Simulation summary

| Compound | Symmetry | System | Functional | Remark | Result | observed |
|---|---|---|---|---|---|---|
| LaCsTeSe | R3m, No. 160 | - | DFT-PBEsol | doubtful | direction-averaged hole mass mh (harmonic mean) 0.686 mₑ | - |
| rubidium hexabromotellurate(IV) (Rb₂TeBr₆) | I4/m, No. 87 | - | evGW@r²SCAN | - | calculated smallest direct gap 4.344 eV | - |
| Pd₈Te | I4/mmm, No. 139 | - | DFT-PBEsol | - | volume 15.2 Å^3/atom | - |
| ordered Zr₀.₇₅Ti₀.₂₅O₂ | P4̄3m, No. 215 | biaxial ε∥ = +1.6%, (001) plane | DFT-HSE06 | - | calculated smallest direct gap 5.092 eV | - |
| PbSn₃Cs₄Sb₄ | P3m1, No. 156 | biaxial ε∥ = -2.4%, (101̄0) plane | DFT-r2SCAN | - | softest optical mode frequency at q = 0 (negative if unstable) 31.15 cm-1 | - |
| 2H-tungsten disulphide | - | - | rVV10 | - | average κL at 300 K 105.2 W/mK; in-plane (⊥ c) lattice thermal conductivity at 300 K 156.1 W/mK; mean κ_lat of the monoisotopic crystal at T = 300 K 141.1 W/mK | thermal conductivity = 53 W/(m K) (bilayer), thermal conductivity = 124 W/(m K) (in the basal plane, 295 K) |
| GaAg₂SrGe | Imm2, No. 44 | - | MS-B86bl | doubtful: it includes the strain energy of another functional's geometry | formation energy -0.34 eV atom⁻¹ | - |
| CaAl2S4 | Cccm | - | r²SCAN+D3(BJ)-ATM | - | volume 21.6 Å^3/atom | - |
| CuLaP₂ | I4̄m2, No. 119 | using the YCuP₂ cell parameters | DFT-PBEsol | - | average nearest-neighbour interatomic distance 2.421 Å; mean distance between the lanthanum site and the 12 closest atoms 2.960 Å | - |
| ordered Ga₂Se₂.₅S₀.₅ | Cm, No. 8 | - | r²SCAN+D3(BJ) | - | volume 22.7 Å^3/atom | - |
| InY₂ | P6₃/mmc, No. 194 | +2.4% [11̄00] uniaxial strain | DFT-PBEsol | - | volume 27.4 Å^3/atom | unstrained InY2 (P63/mmc): volume = 28.26 Å³/atom (diffraction) |
| KCP | Cc, No. 9 | - | PET-OMat-S (machine-learned potential) | doubtful: it relaxed to a cell whose proportions differ from the given one's by over 8% | bulk modulus B 7 GPa | - |
| AuNiSr₂P₂ | P6̄m2, No. 187 | - | HISS | - | DOS near EF (about ±0.2 eV) 0.175 states/eV per atom; VRH shear modulus G 22.58 GPa; polycrystalline Young's modulus (Hill) 61.81 GPa; single-crystal elastic constant C11 125.2 GPa; single-crystal elastic constant C12 108.1 GPa; single-crystal elastic constant C13 36.70 GPa | - |
| Ga5N4As | R3m | - | DFT-r2SCAN | - | volume 13.3 Å^3/atom | - |
| Pb₄SbBiO | I4mm, No. 107 | - | DFT-r2SCAN | without LO-TO splitting | maximum zone-center phonon frequency (no LO-TO splitting) 305 cm-1 | - |
| HRhTe₂ | Pmn2₁, No. 31 | - | DFT (LDA) | - | formation energy -0.16 eV atom⁻¹ | - |
| gallium monosulfide (GaS) | R3̄m, No. 166 | -1.5% [0001] uniaxial strain | TPSSh | - | calculated electronic band gap 2.17 eV | GaS (3-layer polytype, R-3m): band gap = 2.55 eV (film, room-temperature photoluminescence) |
| Fr4AuBr3 | Cmmm | - | DFT-PBEsol | - | softest optical mode frequency at q = 0 (negative if unstable) 17.60 cm-1; orientationally averaged electronic relative permittivity εr,∞ 3.090; polarization-averaged long-wavelength refractive index 1.758 | - |
| ZnN₆ | C2, No. 5 | +2% [100] uniaxial strain | DFT-r2SCAN | without LO-TO splitting | maximum zone-center phonon frequency (no LO-TO splitting) 2233 cm-1 | - |
| molybdenum(IV) selenide (MoSe₂) | P6̄m2, No. 187 | - | DFT (LDA) | - | calculated smallest direct gap 1.611 eV | MoSe2 (P63/mmc): smallest direct gap = 1.57 eV (300 K, A exciton transition energy, exciton binding not added) |
| tricopper silicide (Cu₃Si) | Pmm2, No. 25 | - | DFT-PBEsol | - | volume 11.6 Å^3/atom | - |
| PdScGe | P6̄2m, No. 189 | - | AM05 | - | formation energy -0.98 eV atom⁻¹ | - |
| Ti₃SSe₅ | P3m1, No. 156 | pressurized to 2 GPa | DFT-r2SCAN | - | DOS near EF (about ±0.2 eV) 0.237 states/eV per atom | - |
| Ni₃Fe₆SiGe₂ | Imm2, No. 44 | - | DFT-PBEsol | - | net magnetization 1.17 μB/atom | - |
| AlSiCN | P3m1 | -2.4% uniaxial strain along [11-20] | DD-r²SCANH | - | calculated electronic band gap 4.67 eV | - |
| Na2TiCrTe4 | P2/m | - | DFT-HSE06 | - | net magnetization 0.50 μB/atom | - |
| TaK₃SeTe₃ | R3m, No. 160 | - | TASK | - | direction-averaged hole mass mh (harmonic mean) 0.819 mₑ | - |
| MoOBr2I2 | C2/m | +1.5% biaxial strain in the (001) plane | r²SCAN+rVV10 | - | softest optical mode frequency at q = 0 (negative if unstable) -184.7 cm-1 | - |
| Cd₃Ge₃S₂Se₂Te₂ | Cm, No. 8 | - | DFT-r2SCAN | doubtful: the gap is so narrow that the bands may be inverted | direction-averaged hole mass mh (harmonic mean) 0.293 mₑ | - |
| polar orthorhombic zirconium oxide | - | under +2.4% shear between [001] and [010] | DFT-PBEsol | - | strain energy 1.657 meV/atom; shear stress 1.970 GPa | - |
| Zn₃NiAl₄ | P4/mmm, No. 123 | - | DFT-r2SCAN | - | volume 14.5 Å^3/atom | - |
| Ge₂Si | Imm2, No. 44 | - | DFT-HSE06 | - | calculated electronic band gap 1.05 eV | - |